Calculated properties

PBEsol gives Pb3 S1 Se2 (P3̄m1, #164) a volume of 27.4 Å3/atom.
rigid-ion Morse (force field) gives ordered Ge₀.₇₅Si₀.₂₅O₂ (R3̄, #148) (-1.2% equibiaxial strain in (0001)) a volume of 8.6 Å3/atom.
PBEsol+D3(BJ) gives ordered AlP₀.₂₅As₀.₇₅ (Amm2, #38) a volume of 21.7 Å3/atom.
Experimentally, unstrained O5 Ta2 (Pmmm) has a volume of 12.73 Å³/atom (diffraction). CHGNet 0.3.0+D3(BJ) (machine-learned potential) predicts that O5 Ta2 (Pmmn, #59) (-0.5% equibiaxial strain in (100)) has a volume of 13.9 Å3/atom.
MS2 predicts that K3 Na1 O6 W2 (P3̄, #147) has a volume of 20.5 Å3/atom.
Measurements on unstrained BaZrO3 (Pm-3m) find a volume of 14.73 Å³/atom (diffraction). PBEsol predicts that cubic BaZrO₃ (Pm3̄m, #221) (+2% [111] uniaxial strain) has a volume of 14.8 Å3/atom.
PBEsol gives Al3 As2 Ga3 P4 (Pmm2, #25) (+1% [010] uniaxial strain) a volume of 21.5 Å3/atom.
PBEsol+D3 gives ordered Mg₀.₅Zn₀.₅O (R3̄m, #166) a volume of 9.4 Å3/atom.
PBEsol gives Ge1 N8 Si3 Sn2 (Pm, #6) (+1% equibiaxial strain in (001)) a volume of 12.8 Å3/atom.
Experimentally, GeO2 (P42/mnm) at ambient pressure has a volume of 9.23 Å³/atom (diffraction). PBE+D3 gives rutile GeO₂ (P4₂/mnm, #136) (pressurized to 5 GPa) a volume of 9.5 Å3/atom.
PBEsol gives O2 Sn1 Zn1 (P3m1, #156) a volume of 14.8 Å3/atom.
PBE+D3(BJ) predicts that Ga2TeSe (P-3m1) has a volume of 27.2 Å3/atom.
vdW-DF-cx predicts that Hg1 Pb1 Te2 (P3m1, #156) has a volume of 40.2 Å3/atom.
MACE-MPA-0 (machine-learned potential) predicts that Ba1 Ga1 Li1 P2 (I4̄m2, #119) (+1% [001] uniaxial strain) has a volume of 22.1 Å3/atom.
In experiments on CsSnCl3 (Pm-3m), the volume is 33.35 Å³/atom (diffraction). PET-OMat-S (machine-learned potential) predicts that cubic CsSnCl3 (Pm-3m) has a volume of 35.8 Å3/atom.
r2SCAN gives Al1 Ga1 In2 P4 (P4̄m2, #115) (-1% equibiaxial strain in (001)) a volume of 22.7 Å3/atom.
In the lab, TlSe (I4/mcm) shows a volume of 28.02 Å³/atom (diffraction). PET-OMat-S (machine-learned potential) predicts that tetragonal TlSe has a volume of 30.4 Å3/atom.
PET-OMAD-S (machine-learned potential) predicts that InYSb2N4 (Pmm2) has a volume of 14.5 Å3/atom.
PBEsol gives Ag1 Ni1 (R3̄m, #166) (+1.5% [0001] uniaxial strain) a volume of 13.6 Å3/atom.
rVV10 predicts that ordered Ge₀.₇₅Si₀.₂₅ (P4̄m2, #115) (-2% equibiaxial strain in (100)) has a volume of 22.5 Å3/atom.
When Cr2 Cu1 S4 (Fd-3m) is measured, the volume is 16.91 Å³/atom (diffraction). MACE-MPA-0 (machine-learned potential) predicts that Cr2 Cu1 S4 (P2/m, #10) has a volume of 17.0 Å3/atom.
r²SCAN+rVV10 gives Bi1 C2 V1 (P6₃mc, #186) a volume of 17.2 Å3/atom.
MACE-MPA-0 (machine-learned potential) predicts that ordered Si₀.₅Ge₀.₅ (R3m, #160) has a volume of 21.8 Å3/atom.
rSCAN predicts that Au1 Hg3 (Pm3̄m, #221) has a volume of 21.9 Å3/atom.